According to GGA-PBE, the CdHgSSe(112̄0) surface [R3m] (film 8.5 angstroms in thickness) has a theoretical bandgap energy of 1.08 eV. At the GGA-PBEsol level, Sc₂O₃ [R3̄c] shows a theoretical bandgap energy of 4.17 eV. In experiments on Sc2O3 (Ia-3), the band gap is 6.0 eV (approximate). According to HSE06@PBE, ordered WS₁.₅Se₀.₅ [Cm] has a theoretical bandgap energy of 1.35 eV. At the HSE level, a two-dimensional (2D) nanosheet of Sn₃GeS₂Se₆ shows a theoretical bandgap energy of 1.16 eV. According to GGA-PBE, neutral Rh_Ru in RuRhAl₂ [P4/mmm] (32 atoms per supercell) (remark: doubtful) has a DOS near E_F (about ±0.4 eV) of 0.335 states/eV per atom. According to GGA-PBE, a (10-10) film of CuNiTe2 (about 7 Å thick, with Se for the outermost Te) has a DOS near E_F (about ±0.2 eV) of 0.814 states/eV per atom. At the PET-OMat-S (machine-learned potential) level, the (001) surface of ZnS [P42/mnm] (7.6 Å film) shows a surface energy of 0.43 J m-2. At the r²SCAN level, YNbO₄ [P2/c] (remark: doubtful: it includes the strain energy of another functional's geometry) shows a formation energy of -3.40 eV atom⁻¹. At the HSE06@PBE level, ordered Ge₀.₂₅Si₀.₇₅O₂ [Immm] shows a theoretical bandgap energy of 5.50 eV. At the PBE0@PBE level, the tetragonal HfO₂(100) surface (film 5.4 angstroms in thickness) shows an ionization energy of 6.45 eV. According to GGA-PBE, neutral Nᵢ in YSc₃AlN₅ [R3m] (30-atom cell, μ_i = μ_i(pure element)) has a formation energy of 2.69 eV. According to BLYP, Si has a volume of 21.2 Å³/atom. In the lab, Si (Fd-3m) shows a volume of 20.02 Å³/atom (diffraction). At the PBEsol+D3(BJ) level, neutral Hᵢ in gamma-GaSe (supercell of 28 atoms, under gallium-rich conditions) (remark: doubtful: it includes the strain energy of another functional's geometry) shows a formation energy of 1.33 eV. According to HSE, neutral V_As (next to 1 Al and 3 Ga) in GaAl₂PAs₂ [P3m1] (24 atoms per supercell) (remark: doubtful: a missing or small moment may come from starting with too little spin, or none) has a theoretical largest eigenvalue gap in the neighborhood of the Fermi level of 0.430 eV, a theoretical HOMO-LUMO gap of 0.000 eV, a net magnetic moment of the simulation cell (spin only) of 0.000 μB and a largest on-site spin moment of 0.000 μB. At the LDA level, a neutral C vacancy in BaC2N2S2 [C2/c] (28-atom cell) shows a net magnetic moment of the simulation cell (spin only) of 2 μB and a largest on-site spin moment of 0.941 μB. At the r2SCAN+rVV10 level, ordered Zr₀.₇₅Ti₀.₂₅O₂ [I4̄2m] shows a theoretical bandgap energy of 3.83 eV. At the GGA-PBE level, P_Te (site 1 of 3) in ordered CdSe₀.₂₅Te₀.₇₅ [P3m1] (substituted fraction x = 1/12) shows a unit cell dimension a of 4.564 Å, a unit cell dimension c of 15.07 Å, a ⟨d⟩ from the doped site to its 4 NNs of 2.539 Å and a volume change per atom of -2.189 %. According to revTPSS, Zr substituting for Ta in TaNbO5 [Pm] (1 in 4) (remark: doubtful) has a net magnetic moment of the simulation cell (spin only) of 0.496 μB and a largest on-site spin moment of 0.050 μB. According to vdW-DF-C09, the HfTiC(112̄0) surface [R3m] (film 7.9 angstroms in thickness) has a surface energy of 3.29 J m-2. At the GGA-PBEsol level, the (100) surface of GeSiO4 [Cmmm] (12.3 Å film) (remark: doubtful: it includes the strain energy of another functional's geometry) shows a surface energy of 1.27 J m-2. According to GFN1-xTB (tight binding), CSi₅ [P3m1] has a DOS near E_F (about ±0.4 eV) of 0.087 states/eV per atom. At the PET-MAD-S 1.6 (machine-learned potential) level, Ti_In in Ag₃In₂BiO₆ [C2/m] (substituted fraction x = 1/6) shows a ΔE_sub of -4.08 eV. According to rVV10, neutral V_S (site 2 of 2) in ordered PtS₀.₄Se₁.₆ [P1] (30 atoms per supercell) has a DOS near E_F (about ±0.4 eV) of 0.285 states/eV per atom. According to GGA-PBEsol, EuInCdSb2 [P3m1] has a DOS near E_F (about ±0.4 eV) of 1.113 states/eV per atom, a spin polarization near E_F of 75.68 % and a largest on-site spin moment of 6.591 μB.